formula, space group, system, measured, functional, volume [Å3/atom]
LuAlO₃, I4/mcm, -, -, MACE-MPA-0 (machine-learned potential), 9.9
B2 TiCu, Pm3̄m, CsCl-type before relaxation, TiCu (P4/mmm): volume 14.08 Å³/atom (diffraction), EAM (force field), 14.7
ordered Sc₀.₈In₀.₂N, C2/m, uniaxially strained by -1% along [100], -, PBEsol, 11.4
ScIrSi₃, I4mm, -, -, PBEsol, 16.1
B2 CoAl, Pm3̄m, uniaxially strained by -1% along [111], -, MACE-MPA-0 (machine-learned potential), 11.5
SrCaRu₂O₆, I4̄2m, uniaxially strained by +1.5% along [110], -, PBEsol, 11.6
VW2Si6, Fmmm, -, -, LAK, 13.3
In2AlAs3, P3m1, -, -, PBEsol, 26.4
HfTaPd₂Si₄, Pm, -, -, PET-OMat-S (machine-learned potential), 15.9
Cu, -, -, volume 11.81 Å³/atom (diffraction), LDA, 11.1
Sb2Te3, Pnma, -, "Sb2Te3 (R-3m): volume 31.97 Å³/atom (302 K, diffraction)", r2SCAN+D3(BJ), 33.5
CsCl-type HgMn, Pm3̄m, -, volume 18.38 Å³/atom (diffraction), PBEsol, 16.9
SiGe, P3m1, -, -, SCAN, 21.3
Sr2PH, P4/mmm, -, -, PBEsol, 24.1
GaAl₂AsSb₂, P3m1, -, -, MACE-MPA-0 (machine-learned potential), 27.5
AgBiNF, P3m1, -, -, PBE+D3(BJ), 18.3
BaTiV₂O₈, I4̄m2, -, -, LDA, 13.0
8H-SiC, P6₃mc, "initially P63mc, polymorph 1", "volume 10.34 Å³/atom (8-layer polytype, diffraction)", PBEsol, 10.4
YIn₅N₆, P2/m, -, -, PET-OMAD-S (machine-learned potential), 12.9
TaNbTiN₃, P6̄, -, -, PET-OMat-S (machine-learned potential), 11.2
TiNbS4, P21/c, -, -, PBEsol, 18.5
In₄Sn, C2/m, biaxially strained by -1.5% in the (001) plane, -, PBE, 26.8
MoAl₂, I4/mmm, -, -, r2SCAN+rVV10, 15.1
SiSe₂, Ibam, uniaxially strained by -1.2% along [001], unstrained SiSe2 (Ibam): volume 28.28 Å³/atom (diffraction), r2SCAN+D3(BJ), 27.6
W2Mo2Se5Te3, P3m1, -, -, PBE+D3(BJ), 21.4
ordered In₀.₅Al₀.₅N, Pmc2₁, -, -, r2SCAN, 12.8
HgZnSTe, R3m, -, -, Stillinger-Weber (force field), 26.3
MoSi2-type Hf2Cu, I4/mmm, +2.4% uniaxial strain along [001], unstrained Hf2Cu (I4/mmm): volume 18.64 Å³/atom (diffraction), PET-MAD-S 1.6 (machine-learned potential), 18.5
ordered Ge₀.₅Si₀.₅O₂, Fmmm, under an applied pressure of 8 GPa, -, PBEsol, 18.2
Janus SnSSe, -, biaxially strained by +0.5% in the (0001) plane, -, PET-OMAD-S+D3(BJ) (machine-learned potential), 22.3
SrPbTi₂O₆, P4/mmm, -, -, PBE, 12.3
HfWCSi, R3m, -1% uniaxial strain along [1-100], -, PBEsol, 13.9